compound & space group & case & measured & theory & theoretical smallest valence-to-conduction band gap at the same k-point [eV] \\
\hline
molybdomenite (lead selenite) & - & -0.5% uniaxial deformation along [100] & unstrained PbSeO3 (P21/m): band gap 3.17 eV & PBE0@PBE & 4.663 \\
indium monosulfide & - & isolated sheet & - & MS2 & 2.418 \\
boron phosphate & P1, No. 1 & biaxial ε$_∥$ = -1%, (001) plane & - & PBEsol & 5.596 \\
ordered Sc$_{0.5}$Al$_{0.5}$N & R$\bar{3}$m, No. 166 & - & - & AM05 & 2.510 \\
ThO2 & Pnma & - & ThO2 (fluorite, Fm-3m): band gap 6.0 eV & PBE0 & 5.826 \\
cubic cesium tin bromide & - & - & - & GW (G₀W₀@LDA) & 1.151 \\
InAlO$_3$ & R3c, No. 161 & - & - & r2SCAN & 3.127 \\
Li$_7$TaO$_6$ & R3, No. 146 & biaxial ε$_∥$ = +1%, (0001) plane & - & HSE06@PBE & 6.514 \\
Cs$_2$Ba$_2$Cl$_5$Br & Cmmm, No. 65 & - & - & HSE06@PBE & 5.710 \\
ordered W$_{0.25}$Mo$_{0.75}$S$_2$ & Cm, No. 8 & +2% uniaxial deformation along [010] & - & GW (G₀W₀@PBE) & 1.710 \\
GaAlO$_3$ & Cm, No. 8 & at a pressure of 20 GPa & GaAlO3 (alloy, R-3c): band gap 6.45 eV (film, XPS energy-loss onset) & PBE0@PBE & 6.383 \\
SnGeSi$_2$O$_8$ & P3m1, No. 156 & - & - & PBE0@PBE & 5.266 \\